GeSi4C2 (space group #8), V_Si× (site 7 of 8), calculated in a cell of 42 atoms | LDA | density of states within about 0.4 eV of the Fermi level 0.166 states/eV per atom
Tl2SeBr6 (space group I4/m) | HSE06 | lattice constant a 7.403 Å | lattice constant c 10.85 Å | density 5.403 g/cm³ | mean distance to the nearest neighbour 2.777 Å | shortest distance between two atoms 2.565 Å
SrLaCo(1 0 0) (space group #63), film thickness 7.8 Å | HSE06 (remark: doubtful: it includes the strain energy of another functional's geometry) | surface energy 0.36 J/m²
Ti2PtSi2 (space group #127), B_i×, 30-atom supercell, referenced to the pure elements | r2SCAN+SOC | defect formation energy 1.03 eV
Ta2VO6 (space group #12), Va_V×, calculated in a cell of 36 atoms | TPSSh | calculated gap between filled and empty levels 1.084 eV | net spin moment of the cell 7 μB | largest spin moment on one atom 2.642 μB
K3Cu3P2 (space group R-3m), neutral Cu vacancy, 32-atom cell | r2SCAN | largest shift of a host atom 0.193 Å
La3Rh2Ag2Ge4 (space group #71) | r2SCAN | lattice constant a 4.214 Å | lattice constant b 4.357 Å | lattice constant c 25.82 Å
Y3Sc4N7 (space group I4mm), O substituting for N (site 7 of 7), 14.3% O | PBEsol | calculated gap between filled and empty levels 0.000 eV
Pd2ZnIn(1 1 0) (space group #225), film thickness 4.4 Å | PBEsol | density of states within about 0.2 eV of the Fermi level 0.454 states/eV per atom
NiPd5Sn8 (space group #1) | PBEsol | energy of formation -0.47 eV per atom
La2S3 (space group C2/m), (010) surface, 18.9 Å film | PET-MAD-S 1.6 (machine-learned potential) | surface energy 0.49 J/m²
Al7P2As3Sb2 (space group #160), Al_As× (site 1 of 3), 56-atom supercell, referenced to the pure elements | optB86b-vdW (remark: doubtful: it includes the strain energy of another functional's geometry) | defect formation energy 3.18 eV
chalcopyrite-type ZnSnP2, Ni_Sn, on 1 of 10 sublattice sites | HSE06 | calculated widest gap near the Fermi level 0.609 eV | net spin moment of the cell 2 μB | largest spin moment on one atom 1.026 μB [measured: undoped ZnSnP2 (I-42d): band gap 1.45 eV (298 K)]
Bi3SeS3(0 1 0) (space group #11), film thickness 7.7 Å | HSEsol | ionization potential 4.88 eV
Hf3Zr2TiN6 (space group P-3m1), S substituting for N (site 2 of 3), 1 in 24 | r2SCAN+D3(BJ) (remark: doubtful: it includes the strain energy of another functional's geometry) | substitution energy 2.61 eV
AuSbTe2 (space group #65), Bi_Te, on 1 of 16 sublattice sites | r2SCAN (remark: doubtful) | substitution energy 0.01 eV
Ca3Ru4Ge4 (space group #217), V_Ru×, calculated in a cell of 44 atoms | HSE06 | density of states within about 0.4 eV of the Fermi level 0.357 states/eV per atom
CaC6 (space group P63/mmc), La substituting for Ca, 1 in 8 | r2SCAN (remark: doubtful) | substitution energy -0.38 eV
Ag2SnGeBr6 (space group R3), I substituting for Br (site 1 of 2), 1 in 18 | HSE06 (remark: doubtful: it includes the strain energy of another functional's geometry) | substitution energy 0.35 eV
WB, slab cut parallel to the (100) plane, film thickness ~10 Å | PBEsol | work function 4.84 eV
HfVO4 (space group C2/m), (100) surface, 6.0 Å film | HSE06 | ionization potential 6.81 eV
ordered ZnSn0.5Si0.5N2(0 1 0) (space group #31), film thickness 11.2 Å | HSE06 | surface energy 1.11 J/m²
ordered Mg0.75Cd0.25Se (space group #215), Cd_Mg×, calculated in a cell of 32 atoms | DD-RSH-CAM | calculated widest gap near the Fermi level 3.557 eV | calculated gap between filled and empty levels 3.557 eV
NiHf (space group #157) | SCAN (remark: doubtful: it includes the strain energy of another functional's geometry) | energy of formation -0.46 eV per atom [measured: NiHf (Cmcm): formation enthalpy -96.7 kJ/mol (by direct synthesis calorimetry)]
K2TlBr3(0 1 0) (space group #71), film thickness 16.3 Å | HSE06 | surface energy 0.09 J/m²
Sc2Hf2Ir3 (space group #166), Ag_Ir (11-fold site), on 1 of 21 sublattice sites | TM (remark: doubtful: it includes the strain energy of another functional's geometry) | substitution energy 2.47 eV
Mg3Sc4Al (space group #123), Sc_Al×, 32-atom supercell, referenced to the pure elements | rSCAN (remark: doubtful: it includes the strain energy of another functional's geometry) | defect formation energy 1.45 eV
ordered WS1.5Te0.5 (space group #12) | LDA | volume 18.8 Å³ per atom
ordered In0.6Ga0.4P0.2Sb0.8(11-20) (space group #160), film thickness 4.4 Å | r2SCAN | surface energy 0.32 J/m²
thoreaulite (Ta2SnO6) | r2SCAN | volume 13.0 Å³ per atom [measured: Ta2SnO6 (Cc): volume 12.85 Å³/atom (diffraction)]
SrNiGe3 (space group #107), V_Ge× (6-fold site), 25-atom supercell, referenced to the pure elements | SG4 (remark: doubtful: it includes the strain energy of another functional's geometry) | defect formation energy 1.86 eV
TiGeO4 (space group #26), N_O (next to 2 Ge and 1 Ti), on 1 of 16 sublattice sites | HSE06 (remark: doubtful: it includes the strain energy of another functional's geometry) | substitution energy 4.92 eV